{"compound": "SrIn2As2", "space_group": "P63/mmc", "method": "r²SCAN0", "formation energy [eV/atom]": -0.87}
{"compound": "In3Gd", "space_group": "No. 221", "method": "r²SCAN0", "formation energy [eV/atom]": -0.57}
{"compound": "LuPrSe3", "space_group": "No. 63", "method": "B3LYP", "remark": "4f levels left out", "computed least direct gap [eV]": 2.17}
{"compound": "monticellite (CaMgSiO4)", "space_group": "Pnma", "method": "r²SCAN", "formation energy [eV/atom]": -3.22, "measured": "formation enthalpy -2251 kJ/mol (monticellite, 298 K)"}
{"compound": "omeiite (OsAs2)", "space_group": "Pnnm", "method": "optB88-vdW", "formation energy [eV/atom]": -0.19}
{"compound": "tetragonal zircon VBiO4", "space_group": "No. 141", "method": "HSE06+D3", "lattice constant a [Å]": 7.240, "lattice constant c [Å]": 6.387, "measured": "a = 7.305, c = 6.463 Å (300 K, synchrotron powder XRD)"}
{"compound": "CoRbF3", "space_group": "No. 221", "method": "RPBE", "remark": "the highest polar mode's", "TO phonon at Γ [cm⁻¹]": 279}
{"compound": "defect chalcopyrite Ga2ZnSe4", "space_group": "No. 82", "system": "with r2SCAN cell and atomic positions", "method": "mTASK", "computed least direct gap [eV]": 3.00, "measured": "band gap 2.2 eV (defect chalcopyrite, 298 K, approximate)"}
{"compound": "Ti5Ge3", "space_group": "P63/mcm", "method": "LAK", "lattice constant a [Å]": 7.609, "lattice constant c [Å]": 5.245, "measured": "a = 7.552, c = 5.234 Å (Mn5Si3 type (D8_8), X-ray diffraction)"}
{"compound": "rock-salt CaO", "space_group": "No. 225", "system": "with r2SCAN cell and atomic positions", "method": "PBE0", "computed least direct gap [eV]": 6.48, "measured": "smallest direct gap 7.08 eV (assigned to Γ though others put the least direct gap at X, at an unstated temperature)"}
{"compound": "tetragonal InTlTe2", "space_group": "No. 140", "method": "r²SCAN+D3", "computed least direct gap [eV]": 1.00}
{"compound": "rutile NiF2", "space_group": "P42/mnm", "method": "PET-OMATPES (a learned potential that was trained on r²SCAN), at its own relaxed structure and not DFT's", "volume [Å³/atom]": 11.0, "measured": "volume 11.11 Å³/atom (diffraction)"}
{"compound": "Co3CeB2", "space_group": "No. 191", "method": "BLYP", "spin moment of Ce [μB]": 0.00, "spin moment of Co [μB]": 0.00}
{"compound": "Na3As-type Na3Sb", "method": "GGA-PBEsol", "formation energy [eV/atom]": -0.43, "measured": "formation enthalpy -200 kJ/mol (298 K, thermochemical tables)"}
{"compound": "delafossite FeCuO2", "method": "BEEF-vdW", "volume [Å³/atom]": 11.9, "measured": "volume 11.41 Å³/atom (diffraction)"}
{"compound": "B3 AlSb", "method": "optB88-vdW", "elastic constant C33 [GPa]": 77.0, "elastic constant C44 [GPa]": 37.7, "elastic constant C66 [GPa]": 37.7, "measured": "C44 40.76 GPa (zinc blende, 300 K)"}